First-principles data

cubic MgZnPt₆O₈ (Pm3̄, #200)
functional: MACE-MPA-0 (machine-learned potential)
wavenumber of the lowest-lying optical phonon at the Brillouin zone centre (negative if imaginary): 39.74 1/cm

BiSbSeTe₂, 2D slab, uniaxial ε = +3% along the shortest lattice translation
functional: GGA-PBEsol
electron affinity: 4.7 eV

LiGaS2 (P3m1)
functional: GGA-PBE
heat of formation: -0.9 eV atom⁻¹

MgCd3ZnTe5 (Cm), +2% biaxial strain in the (001) plane
functional: r²SCAN
electron band mass: 0.12 m₀

A-type Gd₂O₃, -4.5% strain along the [11̄00] axis, no transverse cell relaxation
functional: r²SCAN
wavenumber of the lowest-lying optical phonon at the Brillouin zone centre (negative if imaginary): 108.2 1/cm

monoclinic Sc₂InAlN₄ (C2/m, #12), under uniaxial strain of +0.8% in the [100] direction
functional: GGA-PBE
remark: without LO-TO splitting
highest phonon wavenumber at q = 0 (without LO–TO splitting): 633 1/cm

spinel CoNi2S4 (Fd-3m), at 12 GPa
functional: GGA-PBE
D(E) averaged from about 0.4 eV below to about 0.4 eV above E_F: 0.435 states/eV per atom

trigonal CdZn₅S₃Se₃ (P3m1, #156)
functional: HSE06@PBE
theoretical VBM–CBM gap: 2.1 eV

monoclinic ScGaAl₂N₄ (Pm, #6), biaxial ε_∥ = +0.8%, (001) plane
functional: mBJ
remark: doubtful
hole effective mass m_h* harmonically averaged over directions: 3.849 m₀

CoNi3Ge2Si2 (Pm)
functional: r²SCAN
mean atomic volume: 12 Å³ per atom

Nb2WTiO8 (Pm), +1.6% biaxial strain in the (001) plane
functional: GGA-PBE
theoretical VBM–CBM gap: 0.0 eV

α-NaAlO₂, under uniaxial strain of -1% in the [11̄00] direction
functional: revPBE
remark: doubtful
hole effective mass m_h* harmonically averaged over directions: 1.123 m₀

hexagonal HfNbC₂ (P6̄m2, #187), in the unit cell of TiNbC₂
functional: r²SCAN
theoretical VBM–CBM gap: 0.0 eV

cubic Cs₃CrO₃ (P2₁3, #198)
functional: PBE+U
heat of formation: -1.7 eV atom⁻¹

Sb₂STe₂, 2D slab, strained +1.5% along both in-plane axes
functional: HSE
theoretical smallest valence-to-conduction band gap at the same k-point: 1.160 eV

trigonal Ga₄Al₂P₃As₃ (P3m1, #156)
functional: PET-OMat-S+D3(BJ) (machine-learned potential)
second-order elastic constant C44: 35.19 GPa
Poisson's ratio (Voigt–Reuss–Hill average): 0.259
H_V (empirical estimate): 6.445 GPa
aggregate compressional wave velocity V_P: 5.604 km/s
transverse elastic wave velocity in the polycrystal: 3.194 km/s
Debye temperature from elastic constants: 380.0 K

ScInN2 (P3m1), -3% biaxial strain in the (0001) plane, other dimensions held
functional: GGA-PBE
strain energy: 29.60 meV atom⁻¹
mean in-plane stress σ_∥ (positive = tensile): -10.96 GPa

WAsO4 (I41/a)
functional: PET-OMat-S (machine-learned potential)
mean atomic volume: 11 Å³ per atom

triclinic Mg₂Zn₂S₃Se (P1, #1), ordering with P1 symmetry, 67% of pairs unlike
functional: B3LYP
remark: doubtful: it includes the strain energy of another functional's geometry
energy measured from that of the Cm ordering with an unlike-pair fraction of 58%: 11.04 meV atom⁻¹

cubic RbBr (Pm3̄m, #221), applied [001]–[110] shear of +4.5%
functional: GGA-PBE
strain energy: 1.186 meV atom⁻¹
shearing stress (τ): 0.229 GPa

tetragonal BaCaTi₂O₆ (I4̄2m, #121)
functional: GGA-PBEsol
mean atomic volume: 12 Å³ per atom

TiO2-II (Pbcn)
functional: GGA-PBEsol
hole effective mass m_h* harmonically averaged over directions: 1.461 m₀
expt.: TiO2 (anatase, I41/amd): hole mass 0.8 m_e

monoclinic In₂Al₂PAs₃ (Pm, #6)
functional: HSE06@PBE
theoretical smallest valence-to-conduction band gap at the same k-point: 1.633 eV

monoclinic BaPbTi₂O₆ (Cm, #8)
functional: r²SCAN
theoretical smallest valence-to-conduction band gap at the same k-point: 2.843 eV

orthorhombic CuCrMnO₄ (Imma, #74)
functional: r²SCAN
theoretical lowest unoccupied minus highest occupied band energy on the Brillouin-zone sampling grid (can exceed the band gap, 0 if smaller than 0.1 eV): 0.11 eV

MnGe (P213), -0.75% biaxial strain in the (001) plane
functional: GGA-PBE
net spin moment: 1.0 μB per atom
expt.: unstrained MnGe (cubic B20 (FeSi type), P213): saturation moment per atom 1 μB (ceramic, high-field magnetisation)

trigonal GaAlN₂ (P3m1, #156), applied [0001]–[11̄00] shear of +4.5%
functional: PET-OMAD-S (machine-learned potential)
strain energy: 6.496 meV atom⁻¹
shearing stress (τ): 4.222 GPa

orthorhombic SrCaTi₂O₆ (Imm2, #44)
functional: PBE+U
mean atomic volume: 12 Å³ per atom

KFe2As2 (I4/mmm), +1% uniaxial strain along [100], other dimensions held
functional: GGA-PBEsol
theoretical VBM–CBM gap: 0.0 eV
expt.: unstrained KFe2As2 (I4/mmm): band gap 0 eV (a metal, no gap)

In2GaAs3 (P3m1), +3% biaxial strain in the (0001) plane
functional: PET-OMat-S+D3(BJ) (machine-learned potential)
mean atomic volume: 28 Å³ per atom

Ni3Cu3Sn2 (Pm), -3% uniaxial strain along [001], other dimensions held
functional: MACE-MPA-0 (machine-learned potential)
strain energy: 8.380 meV atom⁻¹
tension-positive uniaxial stress: -7.121 GPa

2H-WSe₂ (P6₃/mmc, #194), biaxial ε_∥ = +4.5%, (0001) plane
functional: PBE+D3(BJ)
remark: doubtful
mean electronic dielectric constant ε_∞: 13.76
directionally averaged long-wavelength refractive index: 3.709
expt.: unstrained WSe2 (P63/mmc): refractive index 4.5